DFT results

DFT (LDA) predicts that a free-standing 2D crystal of MoSeTe (R3m) (2 layers thick) (remark: doubtful) has an ionization potential of 5.46 eV. DFT-PBEsol predicts that a (11-20) slab of ordered Hg0.5Zn0.5S0.5Se0.5 (P3m1) (10.1 Å thick film) has an ionization potential of 5.64 eV. DFT-PBE predicts that a (100) slab of PdNiSi2 (Pmn2_1) (6.8 Å thick film) has a work function of 4.62 eV. PBE+D3(BJ) predicts that a free-standing 2D crystal of ordered Zr0.5Ti0.5Se2 (P2/m) (2 layers thick) has a mean distance to the nearest neighbour of 2.587 Å, a height between the outermost atoms of 9.207 Å and a mean spacing of the layers of 5.988 Å. DFT-PBEsol predicts that ordered BaZr0.75Ti0.25O3 (Im-3m) has a computed band gap of 2.64 eV. DFT-PBEsol predicts that TiMoS4 (Cm) has a computed band gap of 0.00 eV. rev-vdW-DF2 predicts that AgSb2AlSe5 (P3m1) has a volume of 23.7 Å³ per atom. DFT-PBEsol gives a (11-20) slab of MoP (P6_3/mmc) (8.0 Å thick film) a surface energy of 2.49 J/m². DFT-PBEsol gives ZrTi2N3 (P-3m1) a density of states within about 0.4 eV of the Fermi level of 0.386 states/eV per atom. PBE+D3(BJ) gives a (11-20) slab of ordered Cd0.5Hg0.5Se0.25Te0.75 (R3m) (6.9 Å thick film) an electron affinity of 3.98 eV. PBE+D4 predicts that the (100) surface of InGa2P2As (Imm2) (8.1 Å film) (remark: doubtful: it includes the strain energy of another functional's geometry) has a surface energy of 0.83 J/m². DFT-PBEsol predicts that the (100) surface of LaSbTe (P4/nmm) (11.1 Å film) has a work function of 4.45 eV. DFT-PBE predicts that a substitutional aluminum impurity at the tin site in Na6Sn2S7 (C2/c) (1 in every 4 substituted) has a net spin moment of the cell of 0.991 μB and a largest spin moment on one atom of 0.255 μB. MACE-MPA-0 (machine-learned potential) predicts that a neutral O interstitial in diamond cubic Si (Fd-3m) (32-atom cell, from the pure elements) has a defect formation energy of -2.38 eV. r2SCAN+rVV10 gives a neutral S-on-Se antisite (site 1 of 2) in Sn2S3Se (P3m1) (36-atom cell, from the pure elements) (remark: doubtful: it includes the strain energy of another functional's geometry) a defect formation energy of -0.30 eV. DFT-PBEsol predicts that a substitutional magnesium impurity at the aluminum site (site 2 of 3) in Ga3Al3N5P (P3m1) (1 in every 9 substituted) has a density of states within about 0.4 eV of the Fermi level of 0.038 states/eV per atom. HSE06@PBE predicts that a neutral Ga vacancy in Ga2AlN3 (Imm2) (30-atom cell) has a computed widest gap near the Fermi level of 1.840 eV, a computed gap between filled and empty levels of 0.887 eV, a net spin moment of the cell of 3 μB and a largest spin moment on one atom of 0.228 μB. In experiments on Ga2AlN3 (alloy, P63mc), the band gap is 4.09 eV (film, photoluminescence peak). PBE0 gives ordered Sc0.25Ga0.5Al0.25N (P-42m) a computed widest gap near the Fermi level of 4.605 eV and a computed gap between filled and empty levels of 4.605 eV. DFT-PBEsol gives a (010) slab of PdNiGe2 (Pmc2_1) (18.0 Å thick film) a surface energy of 1.67 J/m². DFT-PBE predicts that Mo substituting for V in CaV2O6 (C2/m) (25% Mo) has a net spin moment of the cell of 1 μB and a largest spin moment on one atom of 0.363 μB. DFT (LDA) gives GeBiSbTe4 (P2_1/m) a hole mass (harmonic mean over directions) of 0.064 m_e. MACE-MPA-0+D3(BJ) (machine-learned potential) predicts that PbSnI6 (R3) (remark: without LO-TO splitting) has a top optical phonon of 150 cm⁻¹. DFT-PBEsol gives a (010) slab of ordered Si0.5Sn0.5 (Cm) (8.4 Å thick hydrogen-passivated film) a distance between the film's outermost nuclei other than H of 6.521 Å and a shortest distance between two atoms other than H of 2.337 Å. MACE-MPA-0 (machine-learned potential) predicts that neutral antisite mercury on the tellurium sublattice (next to 3 Cd and 1 Hg) in ordered Cd0.5Hg0.5Te (R3m) (28-atom cell, chemical potentials of the pure elements) has a defect formation energy of 1.81 eV.